Within evGW0 from r2SCAN, yttrium oxyfluoride (space group P21/m, monoclinic) is found to have a lowest direct quasiparticle bandgap at the evGW₀ level of 7.83 eV. Experiment gives YOF (R-3m) a band gap of 7.2 eV (powder).
Ta11CoSi4 (space group P-1, triclinic) was studied in DFT (r2SCAN) (remark: the magnetic order is undecided), where its total magnetic moment per atom equals 0.09 Bohr magnetons per atom.
NaZnBr3 (space group R-3) was studied in hybrid DFT (HSE06), where its position of the strongest Raman peak above 50 cm⁻¹ (HSE06) equals 159 1/cm, its HSE06-calculated scattering efficiency S of the strongest Raman band above 50 cm⁻¹ equals 68.5 10⁻⁹ per cm and steradian, its HSE06-calculated total Raman efficiency S_tot for shifts above 50 cm⁻¹ without LO lines equals 173.8 10⁻⁹ per cm and steradian, its area of the most intense Raman band as a percentage of the total spectral area (HSE06) equals 39 % and its HSE06 maximum zone-center phonon frequency without the non-analytical term correction equals 174 1/cm.
Within hybrid DFT (HSE06), YHfONS (space group P3m1, trigonal) is found to have a calculated bandgap of 2.85 eV.
Y2In2Te3Se(0001) surface (space group R3m, rhombohedral) was studied in DFT (r2SCAN), where its surface energy γ equals 0.14 J/m2.
Within DFT (r2SCAN), Ru3RhSi4(100) surface (space group Im-3m, cubic) is found to have a surface energy γ of 1.20 J/m2.
FeNi2B3 (space group Cmcm, orthorhombic) (gap: HSE06, wavelength: 193, period: 100, width: 30, height: 150) was studied in r2SCAN, with independent particles, where its 193 nm refractive index (RI) of the film equals 2.19 and its film extinction coefficient at 193 nm equals 1.87.
Within r2SCAN+rVV10, AuHgCd (space group I4mm, tetragonal) is found to have a theoretical density of 14.17 g/cm^3, a cohesive energy per atom of 2.03 eV/atom and a density of states at the Fermi level of 0.285 per eV per atom.
Pd3CuZn5 (space group P-31m, trigonal) was studied in DFT (r2SCAN), where its total magnetic moment per atom equals 0.00 Bohr magnetons per atom.
aluminum monoselenide (space group R3m, rhombohedral) was studied in HSE06+D3, where its average volume per atom equals 23.9 A^3/atom.
Within DFT (r2SCAN), Ti4GeB4N (space group R3m, rhombohedral) is found to have a total magnetic moment per atom of 0.00 Bohr magnetons per atom.
Within r2SCAN+rVV10, gallium niobate (space group C2/m, monoclinic) is found to have a calculated bandgap of 4.03 eV.